First-principles data

Task: estimate the LDA result for TaNaSe2 in P-6m2, No. 187.
Answer: formation energy -0.97 eV/atom

Q: What does PBEsol+SOC give for FeInLa2O6 in R-3, No. 148 (remark: not the ground state)?
A: The magnetic moment is 0.50 μB/atom.

Q: What does r²SCAN give for AuZnIn2 in P63/mmc?
A: The formation energy is -0.07 eV/atom.

Q: What does PET-OMAD-S (machine-learned potential) give for BeLi2S2 in Ibam, No. 72?
A: The formation energy is -1.21 eV/atom.

Task: estimate the MACE-MPA-0 (machine-learned potential) result for SnNa2TeO6 in R-3, No. 148.
Answer: volume 12.1 Å³/atom
Experiment gives SnNa2TeO6 (P21/c) a volume of 11.35 Å³/atom (diffraction).

Q: What does PBEsol give for InPO2 in R-3m, No. 166?
A: The density of states within about 0.2 eV of the Fermi level is 0.181 states/eV per atom, the mean Fermi velocity is 9.033 10⁵ m/s, the shear modulus (Hill average) is 50.86 GPa, the Young's modulus (Hill average) is 135.0 GPa, the elastic constant C11 is 168.7 GPa and the elastic constant C12 is 86.84 GPa.

Task: estimate the vdW-DF3-opt2 result for Ga4Ca3Sr3As8 in C2, No. 5.
Answer: electron effective mass 0.31 m_e

Task: estimate the r²SCAN result for AlCo3W2 in Cmmm, No. 65 ((001) plane strained biaxially by -2.4%).
Answer: lattice constant a 4.118 Å, lattice constant b 12.68 Å, lattice constant c 2.763 Å, density 13.15 g/cm³, mean distance to the nearest neighbour 2.404 Å and shortest distance from Al to its first shell of neighbours 2.305 Å

Q: What does r²SCAN give for TaInO4 in C2/m, No. 12 (-0.75% uniaxial deformation along [010])?
A: The volume is 14.2 Å³/atom.
When unstrained TaInO4 (P2/c) is measured, the volume is 11.98 Å³/atom (diffraction).

Task: estimate the PBEsol result for InSrSiH in P3m1, No. 156 (remark: without LO-TO splitting).
Answer: highest zone-center phonon 1005 cm-1

Q: What does vdW-DF2 give for BiSc3SeTe5 in Cm, No. 8 (+2% biaxial strain parallel to (100), zero out-of-plane strain)?
A: The energy relative to the unstrained cell is 6.058 meV/atom and the mean in-plane stress, positive in tension is 1.436 GPa.

Task: estimate the MS-B86bl result for Fe2AlSi in P4/mmm.
Answer: volume 10.9 Å³/atom